Computed values

- Cs2TiW3O12 (space group R3m, no. 160): DFT-HSE06 calculated direct gap Eg^dir 3.97 eV
- sulvanite-type Cu3TaS4 (space group P-43m): DFT-HSE06 calculated direct gap Eg^dir 3.48 eV, calculated band-gap energy (incl. SOC) 2.93 eV, mass density 4.78 g cm⁻³, energy above the convex hull of competing phases -88 meV per atom [experiment: band gap = 2.83 eV (powder, optical spectroscopy)]
- RbBaBiF6 (space group Cm, no. 8): r2SCAN+U calculated direct gap Eg^dir 5.86 eV
- Cd2P5 (space group F-43m, no. 216): DFT-HSE06 calculated direct gap Eg^dir 1.61 eV